Computed values

## cubic perovskite CsCaCl3 (#221)
SCAN results
atomic volume: 31.4 Å³/atom

## KTP-type RbTiO(AsO4)
r²SCAN+D4 results
atomic volume: 14.8 Å³/atom
measured: volume 14.90 Å³/atom (295 K, diffraction)

## Nb4AlC3 MAX phase
r²SCAN+D3 results
atomic volume: 12.8 Å³/atom

## hexagonal La2O3 (#164)
optB86b-vdW results
atomic volume: 16.2 Å³/atom
measured: La2O3 (Ia-3): volume 18.62 Å³/atom (diffraction)

## monoclinic NaCrSi2O6 (#15)
SCAN results
atomic volume: 10.4 Å³/atom
measured: volume 10.50 Å³/atom (297 K, diffraction)

## GaCl3 (C2/m)
PET-OMat (a learned potential that was trained on PBE), at its own relaxed structure and not DFT's results
atomic volume: 36.1 Å³/atom
measured: volume 29.31 Å³/atom (diffraction)

## orthorhombic VAu2 (#63)
HSE06 results
atomic volume: 17.0 Å³/atom
measured: volume 15.93 Å³/atom (diffraction)

## CdCl2-type CoCl2
BEEF-vdW results
atomic volume: 22.7 Å³/atom
measured: volume 21.09 Å³/atom (diffraction)

## Mn3Al2Si3O12 (Ia-3d)
vdW-DF-cx results
atomic volume: 9.8 Å³/atom
measured: volume 9.81 Å³/atom (348 K, diffraction)

## orthopyroxene MnGeO3
AM05 results
atomic volume: 12.2 Å³/atom
measured: volume 12.20 Å³/atom (diffraction)

## orthorhombic LiMgVO4 (#63)
r2SCAN results
atomic volume: 10.7 Å³/atom
measured: volume 10.80 Å³/atom (293 K, diffraction)

## CaGeO3 perovskite (Pnma)
r2SCAN results
atomic volume: 10.4 Å³/atom
measured: volume 10.32 Å³/atom (diffraction)

## cubic GdIr2 (#227)
PBE+D3 results
atomic volume: 17.8 Å³/atom
measured: volume 17.93 Å³/atom (diffraction)

## cubic LaIr2 (#227)
PET-OMat (a learned potential that was trained on PBE), at its own relaxed structure and not DFT's results
atomic volume: 19.3 Å³/atom
measured: volume 18.92 Å³/atom (diffraction)

## cubic perovskite BaIrO3
RPBE results
atomic volume: 13.8 Å³/atom
measured: volume 13.79 Å³/atom (diffraction)

## orthorhombic TiB (#62)
HSEsol results
atomic volume: 10.3 Å³/atom
measured: volume 10.67 Å³/atom (diffraction)